DFT results

We ran PBEsol on a (001) slab of silicon disulfide (No. 205) (8.5 Å thick film) (remark: doubtful: the cells may differ in a second way, such as a distortion that only some of them made, so their differences needn't come from the stated change) and found that its E_vac − E_CBM is 3.8 eV.
When a (101̄0) slab of 2H-aluminum phosphide (16.7 Å thick film) is calculated with HSE06@PBE, the E_vac − E_CBM is 3.6 eV.
We ran MS2 on the (110) surface of CaCrO4 (I41/amd) (10.4 Å film) (remark: doubtful) and found that its E_vac − E_CBM is 5.3 eV.
When a (110) slab of GeSi₃ (No. 63) (d_slab = 6.3 Å, hydrogen termination) is calculated with PBE, the E_vac − E_CBM is 3.4 eV.
We ran HSE06 on a (112̄0) slab of Al₂AsP (No. 156) (7.9 Å thick film) and found that its E_vac − E_CBM is 3.6 eV.
When a sheet of 3R-WS2 (R3m) (2 layers) is calculated with LDA (remark: doubtful), the E_vac − E_CBM is 4.1 eV.
When the (10-10) surface of wurtzite GaN (P63mc) (11.2 Å film) is calculated with HSE06@PBE, the E_vac − E_CBM is 3.9 eV. In experiments on it, the electron affinity is 4.06 eV ((10-10) face, scanning tunnelling spectroscopy in vacuum).
We ran PBEsol on the (010) surface of Zn3S2Se (Imm2) (5.8 Å film) and found that its E_vac − E_CBM is 3.7 eV.
We ran r²SCAN+rVV10 on a (110) slab of β-yttrium disilicate (No. 12) (10.7 Å thick film) and found that its E_vac − E_CBM is 1.7 eV.
We ran PBE on a (0001)-oriented film of lithium bismuthide (with a thickness of about 8 Å) and found that its E_vac − E_CBM is 2.1 eV.
When a free-standing 2D crystal of CdGeI₆ (No. 149) (number of layers: 1) is calculated with r²SCAN+D3(BJ), the E_vac − E_CBM is 5.8 eV.
When a (110) slab of c-boron phosphide (14.4 Å thick film) is calculated with revPBE, the E_vac − E_CBM is 5.0 eV.